{"compound": "MnWO₄ (manganese tungstate)", "space_group": "F4̄3m", "measured": "MnWO4 (P2/c): volume 11.58 Å³/atom (diffraction)", "method": "DFT-PBE", "average volume per atom [Å^3/atom]": 27.7}
{"compound": "BiPdLa", "space_group": "F4̄3m", "method": "DFT (r2SCAN)", "average volume per atom [Å^3/atom]": 27.8}
{"compound": "ZrMn4P2", "space_group": "P42/mnm", "method": "DFT (r2SCAN)", "average volume per atom [Å^3/atom]": 13.2}
{"compound": "KNbCl₆ (potassium hexachloroniobate(V))", "space_group": "C2/c", "method": "r²SCAN+rVV10", "average volume per atom [Å^3/atom]": 25.9}
{"compound": "rock-salt strontium oxide", "measured": "volume 14.99 Å³/atom (diffraction)", "method": "DFT (r2SCAN)", "average volume per atom [Å^3/atom]": 17.2}
{"compound": "Rb₂WO₄ (rubidium tungstate)", "space_group": "Fd3̄m", "measured": "Rb2WO4 (C2/m): volume 20.38 Å³/atom (diffraction)", "method": "DFT-PBE", "average volume per atom [Å^3/atom]": 20.6}
{"compound": "ReNbSe₄", "space_group": "Cm", "method": "r²SCAN+rVV10", "average volume per atom [Å^3/atom]": 21.5}
{"compound": "AuEuSi", "space_group": "Imm2", "method": "DFT (r2SCAN)", "average volume per atom [Å^3/atom]": 21.3}
{"compound": "TaCa₂N₃", "space_group": "C2/m", "method": "DFT-PBE", "average volume per atom [Å^3/atom]": 13.0}
{"compound": "BeO (beryllium oxide)", "space_group": "P6₃/mmc", "measured": "BeO (P63mc): volume 6.90 Å³/atom (diffraction)", "method": "r²SCAN+rVV10", "average volume per atom [Å^3/atom]": 8.1}
{"compound": "N₂H₈TcCl₆", "space_group": "Fm3̄m", "method": "r²SCAN+rVV10", "average volume per atom [Å^3/atom]": 13.7}
{"compound": "NiZnO₂", "space_group": "P4/mmm", "method": "DFT (r2SCAN)", "average volume per atom [Å^3/atom]": 9.4}
{"compound": "AgVF6", "space_group": "R-3", "method": "r²SCAN+U", "average volume per atom [Å^3/atom]": 13.9}
{"compound": "SnLi₂Se₃", "space_group": "P3̄1m", "measured": "SnLi2Se3 (Cc): volume 25.08 Å³/atom (173 K, diffraction)", "method": "r²SCAN+rVV10", "average volume per atom [Å^3/atom]": 20.7}
{"compound": "Ti₃CrN₄", "space_group": "Pm3̄m", "method": "DFT (r2SCAN)", "average volume per atom [Å^3/atom]": 9.3}
{"compound": "SrAs₃ (strontium triarsenide)", "space_group": "C2/m", "method": "r²SCAN+rVV10", "average volume per atom [Å^3/atom]": 25.0}